Simulation summary

We ran LDA on the (110) face of Ti₄CN₃ (space group P4/mmm) (10.7 Å film) (remark: doubtful: it includes the strain energy of another functional's geometry) and found that its surface energy is 1.9 J/m².

When Si₇Ge (space group R3) is calculated with GFN1-xTB (tight binding), the density of states within about 0.4 eV of the Fermi level is 0.213 states/eV per atom.

We ran MEAM (force field) on the (110) face of Fe₂Co (space group Cmme) (3.5 Å film) and found that its surface energy is 2.4 J/m².

Experiment gives SnSSe (alloy, P-3m1) a band gap of 1.59 eV (nanostructure, diffuse reflectance). When a 2D sheet of SnSSe (space group P3m1) (1 layer) is calculated with PBE+D3, the theoretical band gap is 0.9 eV.

In experiments on MgO (Fm-3m), the mean surface energy is 1 J/m² (298 K, in vacuum or inert gas). When the (110) face of rock-salt MgO (6.0 Å film) is calculated with PBE+D3 (remark: doubtful: it includes the strain energy of another functional's geometry), the surface energy is 2.5 J/m².

We ran PBEsol on the (111) face of cuprite-type Ag₂O (5.4 Å film) and found that its ionization energy is 5.4 eV.

Experimentally, AuCu3 (fcc, Fm-3m) has a Young's modulus of 114.74 GPa (polycrystal). When AuCu₃ (space group P6̄m2) is calculated with EAM (force field), the shear modulus (Hill average) is 22.36 GPa, the Young's modulus (Hill average) is 63.35 GPa, the elastic constant C11 is 149.7 GPa, the elastic constant C12 is 122.9 GPa, the elastic constant C13 is 96.29 GPa and the elastic constant C33 is 218.9 GPa.

We ran RPBE on Zr4Pd2O (space group Fd-3m) (remark: doubtful: it includes the strain energy of another functional's geometry) and found that its formation energy is -1.1 eV per atom.

In experiments on WS2 (R3m), the ionisation energy is 5.74 eV (film, 1 layer). We ran PBE on a 2D sheet of 3R-WS₂ (5 layers) (remark: doubtful) and found that its ionization energy is 5.0 eV.

We ran RPBE on the (100) face of V₂RuCoSi₂ (space group Pmn2₁) (5.5 Å film) and found that its work function is 4.3 eV.

We ran PBE on In₄Sb₃As (space group I4̄2m) and found that its volume is 27 Å³ per atom.

When a neutral native As interstitial (Asᵢ) in ZrCuSiAs (space group P4/nmm) (32-atom cell) is calculated with PBEsol, the largest shift of a host atom is 2.092 Å.

We ran PET-OMAD-S (machine-learned potential) on Pb₄SnS₃Te₂ (space group I4mm) and found that its lowest optical phonon at the zone centre (negative if imaginary) is -30.62 cm⁻¹.

When ScAlNb₂O₈ (space group C222) is calculated with MACE-MPA-0 (machine-learned potential), the shear modulus (Hill average) is 46.06 GPa, the Young's modulus (Hill average) is 125.2 GPa, the highest zone-centre vibration of the computed cell is 854.5 cm⁻¹, the energy of mixing from AlNbO4 and ScNbO4 in the I-4m2 structure is 6.450 meV/atom, the Poisson's ratio (Hill average) is 0.359 and the longitudinal speed of sound in a polycrystal is 7.095 km/s.

We ran LDA on the (0001) face of ScInO₃ (space group R3̄) (9.5 Å film) and found that its ionization energy is 6.7 eV.

When GaB₃Sb₃P (space group R3m) is calculated with MACE-MPA-0 (machine-learned potential), the longitudinal speed of sound in a polycrystal is 5.122 km/s, the transverse speed of sound in a polycrystal is 2.546 km/s and the elastic Debye temperature is 320.3 K.